DFT results

## AsSI [Pnma], +2% biaxial strain in the (001) plane, other dimensions held
rev-vdW-DF2 results
calculated lowest direct bandgap: 1.480 eV

## WMoS$_2$Se$_2$ [R3m], at p = 3 GPa
GW (G0W0@PBEsol) results
calculated lowest direct bandgap: 2.045 eV
observed: WMoS2Se2 (alloy, P63/mmc): optical gap = 1.74 eV (nanostructure, UV-Vis absorbance)

## Ge$_2$SiN$_4$ [Cc], uniaxially strained by -2% along [010]
DFT-HSE06 results
calculated lowest direct bandgap: 4.387 eV

## HfZrF8 [P2]
optB88-vdW results
calculated lowest direct bandgap: 5.816 eV

## YAl3B2N6 [P3m1], on the lattice of InAl3B2N6
DFT-HSE06 results
calculated lowest direct bandgap: 3.772 eV

## GeSiCSn [Pmn21], +2% uniaxial strain along [001]
DFT-HSE06 results
calculated lowest direct bandgap: 0.893 eV

## wurtzite InP [P63mc]
HSE06@PBE results
calculated lowest direct bandgap: 1.421 eV
observed: InP (P63mc): band gap = 1.42 eV (nanostructure, 300 K, photoluminescence)

## Ga$_6$AlN$_7$ [C2/m]
HSE06+D3(BJ)-ATM results
calculated lowest direct bandgap: 2.257 eV

## Zn$_6$GaAl$_3$O$_{12}$ [Cm]
PBE+D4 results
calculated lowest direct bandgap: 1.455 eV

## HfPtS2Se2 [Imm2]
DFT-HSE06 results
calculated lowest direct bandgap: 1.328 eV

## Janus SnSSe [P3m1], +1% biaxial strain in the (0001) plane, other dimensions held
DFT-HSE06 results
calculated lowest direct bandgap: 1.649 eV

## ScGa$_3$Al$_2$N$_6$ [P3m1], at p = 2 GPa
HSE03 results
calculated lowest direct bandgap: 3.571 eV

## HfGeSi$_2$O$_8$ [I-4m2]
HSE06@PBE results
calculated lowest direct bandgap: 2.874 eV

## CdZn$_5$O$_6$ [P3m1], under biaxial strain of -1.5% in the (0001) plane
HSE06@PBE results
calculated lowest direct bandgap: 1.688 eV

## AlGaN$_2$ [P3m1]
GW (G0W0@PBE) results
calculated lowest direct bandgap: 4.062 eV

## YScAlN$_3$ [Amm2]
PBE0 results
calculated lowest direct bandgap: 2.270 eV

## NaBaTiBiO6 [F-43m], +1% uniaxial strain along [001]
DFT-PBE results
remark: doubtful
calculated lowest direct bandgap: 0.662 eV

## Zn$_2$GeSiN$_4$ [P2$_1$], (001) in-plane biaxial strain of +1%, no out-of-plane cell relaxation
HSE06@PBE results
calculated lowest direct bandgap: 4.174 eV

## InAl$_3$AsSb$_3$ [Cm]
WC results
calculated lowest direct bandgap: 0.284 eV

## MgZnO$_2$ [P3m1]
HSE06@PBE results
calculated lowest direct bandgap: 3.584 eV
observed: MgZnO2 (alloy, P63mc): band gap = 4.5 eV (film)

## Y$_2$InN$_3$ [P-3m1]
GW (G0W0@LDA) results
calculated lowest direct bandgap: 2.940 eV

## HfZrN$_2$Br$_2$, 2D sheet
DFT-HSE06 results
calculated lowest direct bandgap: 3.321 eV

## CdZn$_4$S$_5$ [R3m], uniaxially strained by +0.75% along [0001]
DFT-PBEsol results
calculated lowest direct bandgap: 1.501 eV
observed: CdZn4S5 (alloy, F-43m): band gap = 3.25 eV (film, 190 nm, optical absorption)

## MgHgH3F [Amm2]
DFT-PBEsol results
remark: doubtful: the gap is so narrow that the bands may be crossed or inverted
calculated lowest direct bandgap: 0.489 eV

## Sc$_2$SeTe$_2$ [R3m]
GW (G0W0@PBE) results
calculated lowest direct bandgap: 2.260 eV

## LaYS$_3$ [P3m1]
HSE06@PBE results
calculated lowest direct bandgap: 3.151 eV
observed: LaYS3 (P21/m): band gap = 2.0 eV (at an unstated temperature)

## TiGeO$_4$ [Cmmm]
HSEsol results
calculated lowest direct bandgap: 2.793 eV

## Ga$_2$B$_2$N$_3$P [Pmm2]
HSE06@PBE results
calculated lowest direct bandgap: 2.741 eV

## SiGe [Ama2], uniaxially strained by -1% along [010]
DFT-r2SCAN results
calculated lowest direct bandgap: 0.579 eV

## Rb$_4$SnO$_4$ [P-1], uniaxially strained by +1% along [100]
AM05 results
calculated lowest direct bandgap: 2.295 eV

## BaTiO3 [Amm2]
DFT-HSE06 results
calculated lowest direct bandgap: 4.404 eV
observed: BaTiO3 (tetragonal, P4mm): smallest direct gap = 3.05 eV (single crystal, 298 K, from k^2 extrapolation, optical absorption edge)

## ZrSe$_2$ [P2$_1$/c]
PBE0@PBE results
calculated lowest direct bandgap: 2.131 eV
observed: ZrSe2 (P-3m1): smallest direct gap = 1.61 eV